DFT results

In the lab, FeAs2 (Pnnm) shows a volume of 15.19 Å³/atom (diffraction). With DFT-r2SCAN, we obtain for FeAs2 in Pnnm a volume of 15.0 Å³ per atom.
Calculations on aluminum selenide (AlSe) in C2/m with rev-vdW-DF2 yield a volume of 25.7 Å³ per atom.
As measured, SrAgBi (P63/mmc) has a volume of 29.10 Å³/atom (diffraction). With PET-OMAD-S (machine-learned potential), we obtain for the Sr-Ag-Bi compound SrAgBi in P63/mmc a volume of 29.0 Å³ per atom.
With SevenNet-l3i5 (machine-learned potential), we obtain for tungsten rhenium oxide (W3ReO12) in Pmm2 a volume of 14.2 Å³ per atom.
Calculations on zirconium tantalum titanium silicide (ZrTaTi2Si4) in Pmmm with DFT-PBEsol yield a volume of 15.3 Å³ per atom.
Measurements on S (Fddd) find a volume of 25.78 Å³/atom (diffraction). Calculations on S in C2/m with PET-MAD-S 1.6 (machine-learned potential) yield a volume of 19.8 Å³ per atom.
Calculations on titanium molybdenum sulfide (Ti3MoS8) in P-6m2 with GFN1-xTB (tight binding) (remark: doubtful: it relaxed to a cell whose proportions differ from the given one's by over 8%) yield a volume of 17.3 Å³ per atom.
With DFT-r2SCAN, we obtain for magnesium indium aluminum oxide (MgInAlO4) in R3m (-1% strain applied along the [1-100] axis) a volume of 11.1 Å³ per atom.
With SevenNet-0 (machine-learned potential), we obtain for yttrium copper sulfide (YCu3S3) in R-3 a volume of 17.6 Å³ per atom.
Calculations on thulium zirconium nickel phosphide (Tm4Zr5Ni2P4) in P4/mbm with DFT-PBE yield a volume of 19.2 Å³ per atom.
Calculations on the Hf-Zr-Au-Ag compound HfZr5Au2Ag in Fmm2 (+4.5% biaxial strain parallel to (001)) with DFT-r2SCAN yield a volume of 21.5 Å³ per atom.
Calculations on C1 N7 Ti8 in Cmmm (+1% biaxial strain parallel to (001)) with PET-OMat-S (machine-learned potential) yield a volume of 9.8 Å³ per atom.
In experiments on TaIr3 (Pm-3m), the volume is 14.67 Å³/atom (diffraction). Calculations on L12 TaIr3 in Pm-3m with DFT-r2SCAN yield a volume of 14.9 Å³ per atom.
Calculations on half-Heusler TiCoSb in F-43m (at 6 GPa) with r2SCAN+rVV10 yield a volume of 16.0 Å³ per atom.
Calculations on P1 Pb1 Sb1 Sn1 in R3m with PBE+D3(BJ) yield a volume of 35.9 Å³ per atom.
Calculations on Hg1 Mg1 Se1 Te1 in R3m (-4.5% strain applied along the [1-100] axis) with DFT-r2SCAN yield a volume of 30.5 Å³ per atom.
Calculations on InGaS3 in R-3 (-0.75% uniaxial strain along [0001]) with r2SCAN+D3(BJ) yield a volume of 19.8 Å³ per atom.
As measured, unstrained Mg2As2O7 (C2/m) has a volume of 11.77 Å³/atom (diffraction). Calculations on thortveitite-type Mg2As2O7 (+3% biaxial strain parallel to (010)) with DFT-PBEsol yield a volume of 12.4 Å³ per atom.
Experiment gives CdS (P63mc) a volume of 25.12 Å³/atom (diffraction). With DFT-PBEsol, we obtain for wurtzite CdS a volume of 24.9 Å³ per atom.
Experimentally, TiSi2 (Fddd) at ambient pressure has a volume of 14.14 Å³/atom (diffraction). Calculations on C54 TiSi2 (under 1.5 GPa) with PET-MAD-S 1.6 (machine-learned potential) yield a volume of 13.7 Å³ per atom.
Experimentally, AuGa (Pnma) has a volume of 17.14 Å³/atom (diffraction). Calculations on the Au-Ga compound AuGa in Pnma with PET-OMAD-S (machine-learned potential) yield a volume of 17.3 Å³ per atom.
Experimentally, unstrained ZnTe (F-43m) has a volume of 28.22 Å³/atom (diffraction). With LAK, we obtain for sphalerite ZnTe (-1.5% biaxial strain parallel to (001)) a volume of 29.8 Å³ per atom.
Calculations on the Fe-Ni compound Fe5Ni2 in C2/m with DFT-PBE yield a volume of 11.5 Å³ per atom.
Calculations on FeB-type YPt in Pnma with DFT-r2SCAN yield a volume of 22.1 Å³ per atom.